{"formula": "Gd2BiO2", "sg": "I4/mmm", "case": "+2% biaxial strain in the (001) plane, other dimensions held", "xc": "HSE06", "calculated Eg [eV]": 0.00}
{"formula": "Ta2O5", "sg": "Pbam, no. 55", "xc": "r²SCAN0", "calculated Eg (direct) [eV]": 5.566, "experiment": "Ta2O5 (Amm2): band gap = 4.0 eV (powder, diffuse reflectance)"}
{"formula": "La3Al15Si5O37", "sg": "Cc, no. 9", "xc": "SCAN+rVV10", "remark": "doubtful: it includes the strain energy of another functional's geometry", "heat of formation [eV per atom]": -3.31}
{"formula": "BAl3P2As2", "sg": "Cmm2, no. 35", "xc": "HSE06", "cell volume per atom [Å³/atom]": 19.1}